First-principles data

BaCd2 [Fd-3m], on the lattice of BaIn2; r2SCAN meta-GGA (remark: doubtful); electron-phonon coupling constant λ 1.544; electrons' mean free path at 300 K 1.398 nm
NdRhIn₂ [Cmcm, No. 63]; DFT (PBEsol); volume 21.8 Å³ per atom
ScAl₄P₅ [I-4, No. 82]; PET-OMat-S (machine-learned potential); formation energy -0.66 eV per atom
xenon(II) fluoride [I4/mmm, No. 139]; rVV10; theoretical band gap 2.29 eV
W2B [I4/mcm], -1.5% biaxial strain in the (110) plane; WC; density of states within about 0.2 eV of the Fermi level 0.572 states/eV per atom
PdNO₂Cl₆ [Cmmm, No. 65], at 1.5 GPa; rVV10; magnetic moment 0.09 μB per atom
Rb₂NaInF₆ [I4/m, No. 87], +3.6% biaxial strain in the (110) plane; DFT (PBEsol); energy relative to the unstrained cell 9.079 meV/atom; mean in-plane stress, positive in tension 2.209 GPa
Pb₃SnS₄ [C2/m, No. 12], -1.5% biaxial strain in the (001) plane; r2SCAN+SOC; energy relative to the unstrained cell 3.833 meV/atom; mean in-plane stress, positive in tension -1.631 GPa
La2NiP2 [I4/mmm], +3% biaxial strain in the (100) plane; HSE12s; theoretical band gap 0.00 eV
Cu3InSb [P-6m2]; HSE06 hybrid DFT; density of states within about 0.2 eV of the Fermi level 0.297 states/eV per atom
gallium monotelluride [R-3m, No. 166]; rVV10; density of states within about 0.2 eV of the Fermi level 0.039 states/eV per atom
VAuGa [P-62m, No. 189]; r2SCAN meta-GGA (remark: not the ground state); volume 16.2 Å³ per atom
ScGaAl₂N₄ [Cm, No. 8]; AM05; hole mass (harmonic mean over directions) 2.207 m_e
In₃Al₂AsSb₄ [R3m, No. 160]; HSE06 hybrid DFT; theoretical band gap 0.34 eV
L12 Ni3Fe [Pm-3m], +2.4% biaxial strain in the (001) plane; DFT-LDA; volume 10.4 Å³ per atom; vs experiment: unstrained Ni3Fe (Pm-3m): volume 11.14 Å³/atom (diffraction)
Sn2Au4SbBi [I4/mmm]; PET-MAD-S 1.6 (machine-learned potential); bulk modulus 85 GPa
cinnabar (HgS) [P3221]; rev-vdW-DF2; theoretical smallest direct gap 1.179 eV; vs experiment: band gap 2.0 eV (red form)
Ca₃SnSe₄ [P4/mmm, No. 123], -1.6% biaxial strain in the (001) plane; TASK; theoretical band gap 0.80 eV
La₂S₂Po [C2/m, No. 12]; HSE06 hybrid DFT; theoretical band gap 2.34 eV
In₇P₅As₂ [R3m, No. 160]; GFN1-xTB (tight binding); volume 27.0 Å³ per atom
ordered Ga₀.₆₂₅In₀.₃₇₅N [P3m1, No. 156]; evGW0@PBEsol; theoretical band gap 1.15 eV
BeAgAuSiS₄ [I-4, No. 82]; DFT (PBEsol); formation energy -0.50 eV per atom
CdHgZn₃S₅ [Imm2, No. 44]; Stillinger-Weber (force field); lowest optical phonon at the zone centre (negative if imaginary) 43.53 cm⁻¹
Ge₂TiCl₈ [C2/m, No. 12]; r2SCAN+rVV10; mean distance from the Cl site to its first shell of neighbours 2.356 Å